DFT results

## ScHf<sub>4</sub>Zn<sub>5</sub>(110) surface [P4/mmm], 9.2 Å film
HSE results
vacuum work function: 4.20 eV

## SrNiCuZn [R3m], Li atom occupying a Zn lattice site, 1 in 8
PBEsol+DMFT results
maximum dynamically screened moment of a d shell in the paramagnetic state: 0.062 μB
largest instantaneous d-electron local moment: 0.885 μB

## AgC2N3 [Pnma], As substituting for C (site 2 of 2), 1 in 16
PBEsol+D3(BJ) results
remark: doubtful: it includes the strain energy of another functional's geometry
substitution energy E<sub>sub</sub>: 2.08 eV

## chromium [Im-3m]
ADP (force field) results
mean atomic volume: 11.9 A^3/atom
experimental value: volume 11.99 Å³/atom (diffraction)

## PbB4O7 [Pmn21], S substituting for O (site 1 of 4), 1 in 28
r²SCAN results
remark: doubtful: the cell isn't fully relaxed
substitution energy E<sub>sub</sub>: 4.70 eV

## Zr<sub>3</sub>Ti<sub>4</sub>N<sub>7</sub> [R-3m]
GGA-PBEsol results
incompressibility: 280 GPa

## Sc2RuCo [Fm-3m], (110) surface, 4.4 Å film
AM05 results
net spin moment: 0.21 Bohr magnetons per atom

## beta-technetium trichloride, neutral Cl self-interstitial, 32-atom cell
HSE results
remark: doubtful: a missing or small moment may come from starting with too little spin, or none
density of states within about 0.4 eV of the Fermi energy: 0.172 states/eV per atom

## La<sub>2</sub>CuSn<sub>6</sub> [Amm2]
r2SCAN+SOC results
remark: doubtful
density of states within about 0.2 eV of the Fermi energy: 0.213 states/eV per atom

## YScGe<sub>2</sub> [Pmc2<sub>1</sub>]
r²SCAN results
formation energy: -0.92 eV atom⁻¹

## Zr<sub>3</sub>N<sub>2</sub> [C2/m], Hf atom occupying a Zr lattice site (site 1 of 2), 1 in 21
r2SCAN+SOC results
substitution energy E<sub>sub</sub>: 0.18 eV

## ordered Si<sub>0.5</sub>Ge<sub>0.125</sub>Sn<sub>0.375</sub> [Amm2]
GGA-PBEsol results
a-axis lattice constant: 4.173 angstrom
lattice constant b: 8.204 angstrom
lattice constant c: 11.83 angstrom

## HfZrS3Se [C2/m], sheet, 2 layers
DFT-LDA results
electron affinity (EA): 5.63 eV

## SrLaAuGe [F-43m]
GGA-PBEsol results
density of states within about 0.4 eV of the Fermi energy: 0.351 states/eV per atom

## Y2Ir4RhB4 [Fmmm], Ni substituting for Ir (site 1 of 2), 1 in 12
HSE results
density of states within about 0.4 eV of the Fermi energy: 0.260 states/eV per atom

## VTiTaO<sub>6</sub> [P4<sub>2</sub>nm]
r2SCAN+D3(BJ) results
maximum atom-resolved spin moment: 1.572 μB